Pb₃LaTa₃O₁₂ (space group R3m)
functional: PBEsol
hole effective mass (harmonic mean over directions): 0.842 m_e

B2 HfCo (space group Pm-3m)
functional: PBEsol
remark: not the ground state
average electron speed at the Fermi level: 3.613 10⁵ m/s

2H-SiC (space group P6₃mc), -1% (0001) biaxial strain
functional: Tersoff (force field)
strain energy Es: 3.908 meV per atom
avg. in-plane stress (+ = tension): -6.158 GPa

Sc2TaVO8 (space group I-4), -3% biaxial strain in the (001) plane
functional: r²SCAN+D3(BJ)
remark: doubtful
hole effective mass (harmonic mean over directions): 2.174 m_e

β-Zr₂N₂S, -3% uniaxial strain parallel to [1-100]
functional: LDA
lattice parameter a: 3.505 Å
c-axis lattice parameter: 12.70 Å
calculated density: 5.830 g/cm3
mean nearest-neighbour distance: 2.211 Å
minimum first-shell distance around Zr: 2.082 Å
maximum distance from Zr to its first-shell neighbors: 2.173 Å
experiment: unstrained Zr2N2S (P63/mmc): a = 3.611, c = 12.818 Å (diffraction)

cubic perovskite BaTiO₃, +2.4% (001) biaxial strain
functional: SCAN
strain energy Es: 14.94 meV per atom
avg. in-plane stress (+ = tension): 7.714 GPa

In2GaAlS6 (space group P-6m2), at 0.5 GPa
functional: PBE
hole effective mass (harmonic mean over directions): 0.819 m_e

CdGeAs₄P₂ (space group P-6m2), pressurized to 12 GPa
functional: PBE+D3(BJ)
average DOS within approximately ±0.2 eV of the Fermi level: 0.262 states/eV per atom

NaCrSnO4 (space group Imma)
functional: PBE+U
cell volume per atom: 12.8 Å3/atom

TiNbCuAl₅ (space group P4/mmm), +2% biaxial strain parallel to (001), zero out-of-plane strain
functional: PET-MAD-S 1.6 (machine-learned potential)
strain energy Es: 10.73 meV per atom
avg. in-plane stress (+ = tension): 5.360 GPa

GaAl₃N₄ (space group P-4m2), pressurized to 15 GPa
functional: PBEsol
lowest optical phonon frequency at Γ (imaginary shown as negative): 184.1 cm-1
mean clamped-ion dielectric constant: 4.747
isotropically averaged refractive index n(λ → ∞): 2.179
birefringence (ne − no): 0.002

Co2Au (space group P63/mmc), at 6 GPa
functional: PBEsol
total magnetic moment per atom: 1.16 μ_B/atom

ZrTaSiGe (space group Pmm2)
functional: PBE
heat of formation: -0.33 eV per atom

Sc₃C₂Cl (space group P-3m1)
functional: PET-OMAD-S (machine-learned potential)
G_Hill: 71.12 GPa
Hill Young's modulus EH: 172.6 GPa
elastic stiffness coefficient c11: 229.5 GPa
elastic stiffness coefficient c12: 54.93 GPa
elastic stiffness coefficient c13: 43.91 GPa
elastic stiffness coefficient c33: 170.8 GPa

Ga₆AlP₇ (space group R3m), +2% uniaxial strain parallel to [11-20]
functional: GFN1-xTB (tight binding)
strain energy Es: 2.728 meV per atom
longitudinal stress in uniaxial tension (+) or compression (−): 1.943 GPa

TiMo₂CrB₄ (space group Amm2)
functional: PET-OMat-S (machine-learned potential)
K0: 259 GPa

SrNi₂P₄ (space group Fddd)
functional: PBE
maximum site-projected spin moment: 0.000 μ_B

PbGeSe₂ (space group P4/mmm)
functional: PBE
calculated Eg: 0.00 eV

matlockite-type BaFCl (space group P4/nmm), pressurized to 3 GPa
functional: r2SCAN
lattice parameter a: 4.318 Å
calculated density: 4.810 g/cm3
mean nearest-neighbour distance: 2.787 Å
minimum first-shell distance around Cl: 3.136 Å
maximum distance from Cl to its first-shell neighbors: 3.299 Å
volumetric strain: -5.381 %
experiment: BaFCl (P4/nmm) at ambient pressure: a = 4.394, c = 7.225 Å (diffraction); BaFCl (tetragonal, P4/nmm) at ambient pressure: density = 4.51 g/cm³ (291 K)

HfZrSi2O8 (space group I-4m2), -3% biaxial strain in the (001) plane
functional: HSE06@PBE
calculated minimum direct energy gap: 7.652 eV

La2ScInO6 (space group P21/c)
functional: PBEsol
cell volume per atom: 13.5 Å3/atom

Mn4GaAlB4 (space group C2/m), +1.5% biaxial strain in the (010) plane
functional: revPBE
average DOS within approximately ±0.2 eV of the Fermi level: 0.542 states/eV per atom
spin polarization near EF: 24.43 %
maximum site-projected spin moment: 0.504 μ_B

Ag₃PS₄ (space group I-42m)
functional: PBE
remark: doubtful
hole effective mass (harmonic mean over directions): 0.774 m_e

AlMoCo₆ (space group P-6m2)
functional: r2SCAN
remark: doubtful
average DOS within approximately ±0.2 eV of the Fermi level: 0.755 states/eV per atom
spin polarization near EF: -38.88 %
maximum site-projected spin moment: 1.330 μ_B